DFT results

La2Pt3P (R-3m); DFT (r2SCAN); net magnetic moment μ: 0.0 μ_B/atom
Co2TeSeBr2 (Pmm2); r2SCAN+rVV10; net magnetic moment μ: 0.0 μ_B/atom
monazite-type BiPO4; r2SCAN+rVV10; net magnetic moment μ: 0.0 μ_B/atom
LiFeSiO4 (#33); DFT (r2SCAN); net magnetic moment μ: 0.0 μ_B/atom
Tm2RuSn2 intermetallic (#12); r2SCAN+rVV10 (remark: 4f moments left out); net magnetic moment μ: 0.0 μ_B/atom
Gd(OH)3 (#176); DFT (r2SCAN); net magnetic moment μ: 0.0 μ_B/atom; vs experiment: saturation moment per atom 0.9986 μB (powder, in a saturating field, 2 K, SQUID magnetisation)
CuAu-I-type MnPt; DFT (r2SCAN); net magnetic moment μ: 0.0 μ_B/atom
Sc2BiTe (scandium bismuth telluride) (#57); DFT (r2SCAN); net magnetic moment μ: 0.0 μ_B/atom
Cd2GeSiAs4 (#82); DFT (r2SCAN); net magnetic moment μ: 0.0 μ_B/atom
Cd2ZnTe3 (cadmium zinc telluride) (#44); r2SCAN+rVV10; net magnetic moment μ: 0.0 μ_B/atom
Y10Ge3Si3 (#189); DFT (r2SCAN); net magnetic moment μ: 0.0 μ_B/atom
Bi2TeSe5 (#63); r2SCAN+D4; net magnetic moment μ: 0.0 μ_B/atom